DFT results

Formula  Symmetry  Case  Method  Remark  Result  measured
trigonal Ni2TiSi6  P-3m1  Hf dopant on a Ti site (Hf_Ti), 1 in 4  HSE06  -  energy of substitution 0.11 eV  -
SrCaAg2F8  I422  -  r2SCAN  -  E_form -2.77 eV atom⁻¹  -
monoclinic Al5Au7  C2/m  Hg dopant on an Al site (Hg_Al) (12-fold site), 1 in 15  r2SCAN  -  energy of substitution 1.17 eV  -
BiRu2Sc  -  (110) film, about 9 Å thick, with Fe for the outermost Ru  PBEsol  -  electron work function 3.63 eV  -
LaSc3O6  R3  Zr substituting for La, 1 in 4  HSEsol  -  calculated largest energy gap near the Fermi level 4.394 eV; calculated energy gap between occupied and unoccupied states 1.383 eV; total spin magnetic moment of the cell 1 μB; maximum spin magnetic moment on a single atom 0.333 μB  -
Cu2GeS3  Imm2  (100) surface, 7.5 Å film  HSE06  -  calculated band gap 1.02 eV  bulk Cu2GeS3 (Cc): band gap = 1.59 eV (exciton photoluminescence)
hexagonal GaFeU  P-62m  -  PBEsol  -  calculated density 12.91 g cm⁻³; mean nearest-neighbour (NN) spacing 2.568 Å; length of lattice vector a 6.429 Å; lattice parameter c 3.918 Å; mean Fe–neighbor distance (9 nearest neighbors) 2.631 Å  a = 6.725 Å (Fe2P type)
orthorhombic ZrPdCoSi2  F222  -  HSE06  -  calculated band gap 0.00 eV  -
Pb2CdSTe2  P-3m1  (11-20) surface, 10.8 Å film  r2SCAN  -  ionization energy 4.90 eV  -
tetragonal AlGa6N7  I-4m2  C dopant on a N site (C_N) (site 2 of 4), 14.3% C  PBEsol  doubtful  total spin magnetic moment of the cell 0.429 μB; maximum spin magnetic moment on a single atom 0.253 μB  -
trigonal RhLiSe2  P-3m1  -  PBEsol  -  elastic stiffness coefficient c13 38.57 GPa; elastic stiffness coefficient c33 64.82 GPa; elastic stiffness coefficient c44 32.88 GPa; Hill-averaged Poisson ratio 0.261; polycrystalline longitudinal sound velocity 4.184 km s⁻¹; polycrystalline shear wave velocity 2.380 km s⁻¹  -
rhombohedral Al5PSb4  R3m  -  PBEsol  -  cell volume per atom 27.3 A^3/atom  -
tetragonal SnNi2Pd  P4/mmm  In dopant on a Sn site (In_Sn), 25% In  r²SCAN+rVV10  -  N(E) within ~0.4 eV of E_F 0.847 states/eV per atom  -
rhombohedral AuCo2Sc4(0001) surface  R-3m  14.2 Å film  MS-B86bl  -  calculated band gap 0.00 eV  -
cinnabar-type HgO  -  -  HSE06+D3  doubtful: two programs disagree under rev-vdW-DF2  calculated largest energy gap near the Fermi level 2.675 eV; calculated energy gap between occupied and unoccupied states 2.675 eV  HgO (Pnma): band gap = 2.15 eV (300 K)
TiZrO4  -  (110) film, about 7 Å thick ({100} on the underlying tetragonal axes), with Se for the outermost O  BLYP  -  electron work function 5.11 eV  -
monoclinic Ir4Fe  C2/m  -  r²SCAN+rVV10  -  N(E) within ~0.4 eV of E_F 0.772 states/eV per atom; maximum spin magnetic moment on a single atom 3.204 μB  -
orthorhombic AgRbO2(100) surface  Cmcm  11.6 Å film  LDA  doubtful: it includes the strain energy of another functional's geometry  surface energy 0.27 J/m²  -
tetragonal CoRh2Hf3  P4/mmm  Ir dopant on a Rh site (Ir_Rh), 12.5% Ir  PBEsol  -  N(E) within ~0.4 eV of E_F 0.900 states/eV per atom; electron spin polarization in an energy window around E_F -3.40 %; maximum spin magnetic moment on a single atom 0.547 μB  -
hexagonal ReO3  P6/mmm  -  PBEsol  -  E_form -1.38 eV atom⁻¹  ReO3 (Pm-3m): formation enthalpy = -146 kcal/mol (large uncertainty, corrected for incomplete combustion, combustion calorimetry)
monoclinic CsCOF3  P21/c  Al dopant on a C site (Al_C), 12.5% Al  r2SCAN  -  calculated largest energy gap near the Fermi level 4.977 eV; calculated energy gap between occupied and unoccupied states 1.740 eV  -
monoclinic Si6C5Ge  Pm  P dopant on a C site (P_C) (site 5 of 5), 20% P  optB86b-vdW  -  N(E) within ~0.4 eV of E_F 0.144 states/eV per atom  -
CoO2  -  Ru dopant on a Co site (Ru_Co) in a sheet, 1 in 12  r²SCAN+rVV10  -  energy of substitution -0.26 eV  -
RuPdGa2  -  (110) film, about 9 Å thick  r2SCAN  -  N(E) within ~0.2 eV of E_F 0.433 states/eV per atom  -